Computed values

r²SCAN run on rhombohedral Ni3ZnO7 in R-3, biaxially strained by +2% in the (0001) plane finished: hole eff. mass (directional harmonic avg.) = 5.290 m_0, ΔE vs. the undeformed cell = 8.854 meV atom⁻¹, average in-plane stress (tensile positive) = 7.160 GPa
MACE-MPA-0 (machine-learned potential) run on tetragonal silver aluminium oxide in I-42d finished: volume per atom = 13.2 Å^3/atom [experimental value: AgAlO2 (P63/mmc): volume 11.09 Å³/atom (diffraction)]